Calculated properties

Calculations on HfTiO4 (space group P-4m2) with SevenNet-l3i5 (machine-learned potential) yield a volume of 10.7 Å³ per atom.
With DFT (r2SCAN), we obtain for RhAl3 (space group Pm-3m) a volume of 14.3 Å³ per atom.
Calculations on TaW<sub>2</sub>Re (space group F-43m) with PBE+SOC yield a volume of 16.2 Å³ per atom.
With DFT (r2SCAN), we obtain for MgPt (space group Pm-3m) a volume of 15.4 Å³ per atom.
With MACE-MPA-0+D3(BJ) (machine-learned potential), we obtain for Hf2ZrTiO8 (space group P-42m) (+0.8% uniaxial strain along [100]) a volume of 10.9 Å³ per atom.
Calculations on paraelectric hexagonal YMO ((10-10) biaxial strain, ε = +1%) with PET-OMat-S (machine-learned potential) yield a volume of 13.0 Å³ per atom. When unstrained YMnO3 (P63cm) is measured, the volume is 12.52 Å³/atom (200 K, diffraction).
Calculations on LaAlO<sub>3</sub> (lanthanum aluminum oxide) (space group P3m1) with DFT (PBEsol) yield a volume of 13.0 Å³ per atom. Measurements on LaAlO3 (Pm-3m) find a volume of 11.08 Å³/atom (diffraction).
Calculations on Al4As3Sb (space group Pmm2) (-1.6% biaxial strain in the (100) plane) with PET-MAD-S 1.6 (machine-learned potential) yield a volume of 23.9 Å³ per atom.
Calculations on rutile MgF2 (space group P42/mnm) (+0.8% biaxial strain in the (001) plane) with CHGNet 0.3.0 (machine-learned potential) yield a volume of 11.4 Å³ per atom. In the lab, unstrained MgF2 (P42/mnm) shows a volume of 10.88 Å³/atom (diffraction).
With CHGNet 0.3.0+D3(BJ) (machine-learned potential), we obtain for HfSnO<sub>4</sub> (space group Cmmm) a volume of 12.5 Å³ per atom.
With MACE-MPA-0 (machine-learned potential), we obtain for TiSiC<sub>2</sub> (space group P6<sub>3</sub>mc) a volume of 11.9 Å³ per atom.
With EAM (force field), we obtain for FePtNi2 (space group Pmma) a volume of 11.7 Å³ per atom.
Calculations on InBNSb (space group P3m1) with DFT (PBEsol) yield a volume of 17.1 Å³ per atom.
With DFT (PBEsol), we obtain for WCoGe (space group P3<sub>1</sub>12) a volume of 13.5 Å³ per atom.
Calculations on WNbSi4 (space group Cmme) with DFT (r2SCAN) yield a volume of 14.0 Å³ per atom.
With CHGNet 0.3.0 (machine-learned potential), we obtain for KCr<sub>3</sub>O<sub>8</sub> (space group C2/m) (-1% uniaxial deformation along [001]) a volume of 15.8 Å³ per atom. When unstrained KCr3O8 (C2/m) is measured, the volume is 14.85 Å³/atom (diffraction).